Simulation summary

Within QSGW, Ba2YInSe5 in Cmc21 (on the r2SCAN+rVV10 structure) is found to have a theoretical band gap of 2.96 eV. Measurements on it find a band gap of 2.31 eV (powder, diffuse reflectance).

Within hybrid DFT (HSE06), SrBi2O6 in P-31m (geometry: r2SCAN) is found to have a theoretical smallest direct gap of 2.91 eV.

Within DFT-PBE, Mo2BC in Cmcm is found to have an effective isotropic shear modulus μ of 187 GPa, an orientation-averaged Young's modulus of 469 GPa, an isotropic Poisson's ratio of 0.254, an elastic stiffness c11 of 526 GPa, an elastic stiffness c12 of 205 GPa and an elastic stiffness c13 of 215 GPa. When it is measured, the Young's modulus is 460 GPa (orthorhombic).

Within vdW-DF3-opt2, hexagonal close-packed Zr is found to have a unit-cell edge length a of 3.201 Å and a c of 5.134 Å. As measured, it has a = 3.231, c = 5.146 Å (α, hexagonal).

orthoferrite SmFeO3 in Pnma was studied in PBE0 (remark: 4f levels left out), where its theoretical smallest direct gap equals 4.38 eV. Experiment gives it an optical gap of 2.06 eV.

Within r2SCAN+D3, matlockite-type PbBrF is found to have a unit-cell edge length a of 4.171 Å and a c of 7.604 Å. Measurements on it find a = 4.18, c = 7.59 Å.

spinel ZnFe2O4 was studied in vdW-DF2 (remark: in its own antiferromagnetic order), where its magnetic moment equals 0.00 μ_B/atom.

Within hybrid DFT (HSE06), Sr3Ga3TaSi2O14 in P321 is found to have a volume of 13.3 Å³ per atom. Experimentally, it has a volume of 13.15 Å³/atom (diffraction).

Within r2SCAN0, orthorhombic ZnGeN2 in Pna21 (on the r2SCAN structure) is found to have a theoretical band gap of 4.23 eV. Experiment gives ZnGeN2 (Pna21) a band gap of 3.2 eV.

Within LAK, CsTmZnTe3 in Cmcm (r2SCAN+rVV10 optimized structure) (remark: 4f levels left out) is found to have a theoretical smallest direct gap of 1.83 eV.

Within revPBE+D3, SeO2 in P42/mbc is found to have a volume of 15.1 Å³ per atom. As measured, it has a volume of 14.65 Å³/atom (173 K, diffraction).

olivine LiMnPO4 was studied in DFT (r2SCAN), where its volume equals 10.7 Å³ per atom. In experiments on LiMnPO4 (Pnma), the volume is 10.81 Å³/atom (diffraction).

LiBaB9O15 in R-3c was studied in optB86b-vdW, where its theoretical smallest direct gap equals 5.61 eV.

K2WO4 in C2/m was studied in RPBE, where its E_form equals -2.15 eV atom⁻¹. Measurements on it find a formation enthalpy of -1510.3 kJ/mol.

Y3Sc2Al3O12 in Ia-3d (on the r2SCAN structure) was studied in HLE17, where its theoretical band gap equals 5.20 eV. Experiment gives it a band gap of 6.0 eV (garnet, 298 K).

PdSe in P42/mbc was studied in HSE06+D3, where its E_form equals -0.47 eV atom⁻¹.

B20 CrSi was studied in SCAN, where its volume equals 12.2 Å³ per atom. In experiments on it, the volume is 12.33 Å³/atom (diffraction).

HoMnO3 in P63cm was studied in optB86b-vdW, where its unit-cell edge length a equals 6.068 Å and its c equals 11.460 Å. Experiment gives it a = 6.136, c = 11.42 Å (hexagonal, LuMnO3 type, 298 K, cooled from 1100 °C, X-ray diffraction).

Within optB86b-vdW, antifluorite Mg2Pb is found to have an E_form of -0.08 eV atom⁻¹. In experiments on Mg2Pb (Fm-3m), the formation enthalpy is -53 kJ/mol.

Within hybrid DFT (HSE06), rock-salt RbH in Fm-3m is found to have a volume of 27.3 Å³ per atom. In experiments on it, the volume is 27.35 Å³/atom (298 K, diffraction).

Within revPBE+D3, chalcopyrite CdSnAs2 in I-42d is found to have an effective isotropic shear modulus μ of 22.1 GPa, an orientation-averaged Young's modulus of 58.3 GPa, an isotropic Poisson's ratio of 0.322, an elastic stiffness c11 of 73.3 GPa, an elastic stiffness c12 of 45.7 GPa and an elastic stiffness c13 of 45.8 GPa. As measured, it has a Young's modulus of 75.3 GPa.

cubic BaTiO3 was studied in revTPSS, where its effective isotropic shear modulus μ equals 117 GPa, its orientation-averaged Young's modulus equals 286 GPa, its isotropic Poisson's ratio equals 0.228, its elastic stiffness c11 equals 312 GPa, its elastic stiffness c12 equals 107 GPa and its elastic stiffness c13 equals 107 GPa. In the lab, it shows a Young's modulus of 120 GPa (cubic, ceramic, above Tc), a C11 of 214 GPa (cubic) and a C12 of 140 GPa (cubic). In the lab, BaTiO3 (P4mm) shows a shear modulus of 37 GPa (298 K) and a Poisson's ratio of 0.3 (ceramic, approximate value).

Within HSE06+D3, Cs2Hg6S7 in P42nm is found to have a unit-cell edge length a of 13.890 Å and a c of 4.130 Å. Experimentally, it has a = 14.063, c = 4.189 Å (tetragonal, 215 K).

Within optB86b-vdW, hcp Ho in P63/mmc is found to have a unit-cell edge length a of 3.546 Å and a c of 5.517 Å. When it is measured, a = 3.564, c = 5.631 Å (hcp, 293 K).

Within revPBE+D3, LiV3O8 in P21/m is found to have a theoretical band gap of 1.62 eV.

Within DFT-PBE, L21 Pd2HfAl is found to have an E_form of -0.81 eV atom⁻¹.

GdB6 in Pm-3m was studied in rVV10, where its elastic stiffness c33 equals 459 GPa, its elastic stiffness c44 equals 54.2 GPa and its elastic stiffness c66 equals 54.2 GPa. Measurements on GdB6 (Pm-3m) find a C44 of 42 GPa (single crystal, 200 K, ultrasonic).

Within r2SCAN+D4, L12-ordered Fe3Pt is found to have a magnetic moment of 2.33 μ_B/atom. Measurements on it find a saturation moment per atom of 2.2 μB (Cu3Au (L1_2) type, ordered, extrapolated to 0 K, magnetization).

Within r2SCAN0, rock-salt CaSe in Fm-3m is found to have a low-frequency dielectric constant of 10.3. As measured, CaSe (Fm-3m) has a static permittivity of 7.8.

Within vdW-DF2, CuSO4 in Pnma is found to have an E_form of -1.07 eV atom⁻¹. As measured, it has a formation enthalpy of -771.4 kJ/mol (orthorhombic).

wolframite-type MgWO4 in P2/c was studied in PET-OMat, harmonic, on a structure that the potential relaxed and DFT didn't (remark: without LO-TO splitting), where its top zone-centre optical mode equals 864 cm-1. As measured, MgWO4 (P2/c) has a highest zone-centre phonon of 916.8 cm⁻¹ (wolframite, 298 K, highest Raman-active mode, Ag; infrared modes not listed, Raman spectroscopy).

Within revTPSS, Cr in Im-3m is found to have a volume of 11.5 Å³ per atom. In experiments on it, the volume is 11.99 Å³/atom (diffraction).